At the TM level, neutral antisite Pd on the Pt sublattice (Pd(Pt)) in cubic PdPtSc2 (Fm-3m) (32-atom simulation cell, with respect to the elemental phases) shows an E_f of 0.70 eV.
At the GGA-PBEsol level, the (11-20) surface of Zn5S2SeTe2 (R3m) (4.0 Å film) shows an ionization potential of 5.72 eV.
At the HSE06 level, a (001) slab of NbTa10 (≈7-Å-thick layer, film plane {510} in the underlying cubic frame) shows a density of electronic states g(E) within roughly 0.2 eV on either side of the Fermi level of 0.675 states/eV per atom.
At the r²SCAN level, the (100) surface of marcasite-type NiSe2 (Pnnm) (9.7 Å film) shows a mean nearest-neighbor separation of 2.358 angstrom, a slab thickness between the outermost nuclei of 9.165 angstrom and a shortest interatomic distance of 2.255 angstrom.
Experiment gives undoped CdSiP2 (I-42d) a band gap of 2.2 eV. According to SCAN+rVV10, Ge substituting for Cd (Ge(Cd)) in CdSiP2 chalcopyrite (1-in-10 replacement) has a computed largest energy gap near the Fermi level of 0.766 eV and a computed gap between the highest occupied and lowest unoccupied levels of 0.281 eV.
According to r²SCAN, a neutral Se monovacancy (V(Se)) (site 3 of 4) in a sheet of WTa3Se8 (supercell of 36 atoms) has a density of electronic states g(E) within roughly 0.4 eV on either side of the Fermi level of 0.402 states/eV per atom.
According to GGA-PBEsol, a neutral Cu monovacancy (V(Cu)) in tetragonal CuAu2Pd5 (I4/mmm) (supercell of 32 atoms) has a density of electronic states g(E) within roughly 0.4 eV on either side of the Fermi level of 1.150 states/eV per atom.
At the GGA-PBEsol level, monoclinic Eu2CN2Cl2 (C2/m) shows an E_form of -1.58 eV atom⁻¹.
At the GGA-PBEsol level, a (100)-oriented tetragonal NbSr2O4 surface (I4/mmm) (thickness t = 8.0 Å) shows a density of electronic states g(E) within roughly 0.2 eV on either side of the Fermi level of 0.410 states/eV per atom.
According to r²SCAN, Ir substituting for Pt (Ir(Pt)) in fluorite-type Al2Pt (1-in-8 replacement) has an energy of substitution of 0.59 eV.
According to GGA-PBEsol, trigonal CdMgSTe (P3m1) has a computed largest energy gap near the Fermi level of 0.440 eV and a computed gap between the highest occupied and lowest unoccupied levels of 0.440 eV.
According to GGA-PBEsol, a neutral Ga-on-Pd antisite in Y2Pt3PdGa2 (P3m1) (32-atom cell) has a density of electronic states g(E) within roughly 0.4 eV on either side of the Fermi level of 0.465 states/eV per atom.
According to HSE06, Co substituting for As (Co(As)) in cubic Ag3AsO4 (P-43n) (1-in-4 replacement) has a density of electronic states g(E) within roughly 0.4 eV on either side of the Fermi level of 0.150 states/eV per atom, a spin polarisation near the Fermi level of -81.80 %, a M_tot per cell of 6 μB and a maximum spin magnetic moment on a single atom of 3.145 μB.
According to LDA, a (010)-oriented orthorhombic RuYSi surface (Pnma) (thickness t = 8.6 Å) has a work function Φ of 3.93 eV.
Experiment gives CdLu (Pm-3m) a = 3.64 Å (CsCl type, 298 K). At the r²SCAN level, CsCl-type CdLu (Pm-3m) shows a lattice constant a of 3.644 angstrom, a mass density of 9.862 g/cm³, a mean nearest-neighbor separation of 3.156 angstrom and a shortest interatomic distance of 3.156 angstrom.
According to r2SCAN+rVV10, a (110)-oriented tetragonal Al2InNi3 surface (P4/mmm) (thickness t = 8.3 Å) has a work function Φ of 4.73 eV.
According to HSE06, the (010) surface of YPdGa2 (Cmcm) (15.0 Å film) (remark: doubtful: it includes the strain energy of another functional's geometry) has a surface formation energy of 1.24 J/m^2.
At the GGA-PBEsol level, orthorhombic Sn2AuAgSb2 (Pca21) (remark: doubtful: the cell and its end members may not have kept one structure) shows a mixing enthalpy with respect to Pbca AuSnSb and Pbca AgSnSb of 13.94 meV per atom.
At the r²SCAN level, a (100)-oriented monoclinic Ni5CoRh4 surface (C2/m) (thickness t = 12.8 Å) shows a density of electronic states g(E) within roughly 0.2 eV on either side of the Fermi level of 0.895 states/eV per atom, a spin polarisation near the Fermi level of -60.42 % and a maximum spin magnetic moment on a single atom of 2.215 μB.
According to r²SCAN, neutral antisite Mg on the Ga sublattice (Mg(Ga)) in cubic GaOsNbMg (F-43m) (supercell of 32 atoms) has an average outward displacement of the defect's nearest neighbors of 0.017 angstrom and a max. displacement of host atoms of 0.022 angstrom.
According to PET-OMAD-S (machine-learned potential), orthorhombic CdNa2Br4 (Cmmm) has a mean atomic volume of 29.2 Å3/atom.
According to GGA-PBEsol, a neutral Ge monovacancy (V(Ge)) (site 3 of 3) in monoclinic SnGe3Si10 (Cm) (supercell of 28 atoms) has a computed gap between the highest occupied and lowest unoccupied levels of 0.000 eV.
At the GGA-PBEsol level, a (001) slab of In2ZnSc (thickness ≈ 7 Å, indexed as {0001} in the underlying hexagonal cell, Hg substituted for the outermost In) shows a mean nearest-neighbor separation of 2.951 angstrom, a geometric thickness (center to center of the outermost atoms) of 4.956 angstrom and a nearest-neighbour separation between a substitutional atom and the host film of 2.970 angstrom.
Measurements on Cu2HgSnS4 (I-42m) find a band gap of 0.83 eV (powder, UV/Vis/NIR diffuse reflectance). According to HSE06, Cu2HgSnS4 (Pmn21) has a computed lowest direct band-gap energy E_dir of 0.742 eV.
At the r²SCAN level, monoclinic IrLi2Na2O4 (C2/m) shows a lattice constant a of 10.46 angstrom, a b-axis lattice constant of 3.195 angstrom, a unit-cell parameter c of 7.616 angstrom, a mass density of 5.239 g/cm³, a mean nearest-neighbor separation of 2.017 angstrom and a lattice angle β of the conventional cell of 128.1 deg.
At the r²SCAN level, YScN2 (P2/m) shows a lattice constant a of 5.777 angstrom, a b-axis lattice constant of 3.328 angstrom and a unit-cell parameter c of 8.146 angstrom.
According to GGA-PBEsol, a (110)-oriented cubic SrGeF6 surface (Fm-3m) (thickness t = 5.9 Å) has a surface formation energy of 0.47 J/m^2.
At the rSCAN level, monoclinic Al8AsP3Sb4 (C2) (remark: doubtful: it includes the strain energy of another functional's geometry) shows an E_form of -0.47 eV atom⁻¹.
According to BLYP, rhombohedral Al6Pt2W3Nb (R3m) (remark: doubtful: it includes the strain energy of another functional's geometry) has a mixing enthalpy with respect to R-3m W2PtAl3 and R-3m Nb2PtAl3 of -17.74 meV per atom.
Measurements on bulk Au (Fm-3m) find a band gap of 0 eV (a metal, no gap). At the HISS level, the (311) surface of Au (Im-3m) (12.2 Å film) shows a computed E_gap of 0.00 eV.
According to RS-DDH, neutral antisite Mo on the W sublattice (Mo(W)) (next to 3 Se and 3 Te) in hexagonal MoW3Se4Te4 (P-6m2) (supercell of 48 atoms) has a computed largest energy gap near the Fermi level of 0.910 eV and a computed gap between the highest occupied and lowest unoccupied levels of 0.910 eV.
At the r²SCAN level, monoclinic La3NPBi (P21/m) shows a shortest interatomic distance of 2.237 angstrom.